* triclinic Cl1 Re3 S4 (P-1), atomically thin sheet, 1 layer: DFT (LDA) (remark: doubtful: it includes the strain energy of another functional's geometry) heat of formation -0.7 eV per atom
* BaGeF6 (R-3m), under +1.6% of biaxial strain in the (0001) plane: DFT-PBE unit-cell edge length a 7.617 Å, c-axis length 7.164 Å [measured: unstrained BaGeF6 (BaSiF6 type, R-3m): a = 7.3, c = 7.11 Å]
* tetragonal Cs2 Hg1 O2 (I4/mmm), (110)-oriented surface, 9.6 Å film: HSE06@PBE computed E_g 3.6 eV
* hexagonal Ge3 N8 Si3 (P-6), S substitutional on N (SN) (next to 3 Si), 1 in 16: PBE+D2 (remark: doubtful: it includes the strain energy of another functional's geometry) ΔE_sub 4.6 eV
* orthorhombic As1 Co1 Mn1 (Pmm2), (100)-oriented surface, 5.3 Å film: DFT-PBEsol density of states within about 0.2 eV of the Fermi energy 0.866 states/eV per atom, spin polarization ratio near the Fermi energy -37.20 %, largest on-site spin moment 3.526 μB
* monoclinic Nb1 S4 W1 (Cm): optB88-vdW cell volume per atom 19 Å3/atom
* monoclinic Al2 Hg1 Te4 (C2): DFT-PBEsol cell volume per atom 32 Å3/atom
* rock salt ZrN (Fm-3m), (001)-oriented surface, 20.5 Å film: r2SCAN+rVV10 density of states within about 0.2 eV of the Fermi energy 0.335 states/eV per atom
* CaZn2Sb2 (P-3m1), (11-20) surface, 4.4 Å film: DFT-PBEsol conduction band minimum below the vacuum level 3.3 eV
* orthorhombic Cd1 Hg1 Se2 (Pmn2_1), (100)-oriented surface, 11.0 Å film: DFT-r2SCAN computed minimum direct band gap 1.267 eV
* orthorhombic Ir1 Si1 Ti1 (Pnma), (010)-oriented surface, 3.8 Å film: DFT (LDA) WF 4.6 eV
* TiSi3C4 (P3m1), (11-20) surface, 7.8 Å film: DFT-PBEsol mean nearest-neighbour (NN) spacing 1.851 Å, separation of the film's two opposite outermost atomic planes 6.691 Å, minimum atomic pair distance r_min 1.776 Å
* FeNiAs4 (R-3m), P substituting for As (4-fold site), 1 in 16: DFT-PBEsol density of states within about 0.4 eV of the Fermi energy 0.572 states/eV per atom
* trigonal Al1 Ga3 N2 P2 (P3m1), C substitutional on N (CN) (next to 3 Al and 1 Ga), 1 in 8: DFT-PBE (remark: doubtful: it includes the strain energy of another functional's geometry) ΔE_sub 1.6 eV
* hexagonal As1 Hg3 I1 Se4 (P6_3mc): CHGNet 0.3.0+D3(BJ) (machine-learned potential) cell volume per atom 28 Å3/atom
* rhombohedral Ge1 Se1 Sn1 Te1 (R3m), (11-20)-oriented surface, 8.3 Å film: DFT (LDA) computed minimum direct band gap 0.742 eV
* Ge5STe4 (Cm), (010) surface, 8.3 Å film: revPBE conduction band minimum below the vacuum level 3.9 eV
* cubic Au1 Pb1 Y1 (F-43m), neutral Au on the Y site (AuY), 24-atom cell, from the pure elements: DFT-r2SCAN formation energy E_f 3.8 eV
* orthorhombic Ba1 Hf2 O6 Sr1 (Cmmm): DFT-PBE average ε_∞ 4.505, mean long-wavelength refractive index 2.123
* orthorhombic Cd2SnO4: DFT-PBEsol cell volume per atom 13 Å3/atom [measured: volume = 12.51 Å³/atom (diffraction)]
* alpha-cristobalite GeO2 (P4_12_12): SCAN computed minimum direct band gap 4.103 eV [measured: GeO2 (rutile, P42/mnm): band gap = 4.68 eV (10 K, optical absorption)]
* hexagonal Ca1 Cu1 P1 (P6_3/mmc), S substitutional on P (SP), 1 in 8: DFT-r2SCAN ΔE_sub 0.0 eV
* orthorhombic Cu1 K1 S4 Y2 (Cmcm), Pb substitutional on Cu (PbCu), 1 in 4: DFT-PBE (remark: doubtful: it includes the strain energy of another functional's geometry) ΔE_sub 3.1 eV
* trigonal Mg2 S1 Te1 (P3m1): DFT-r2SCAN ε(0) 7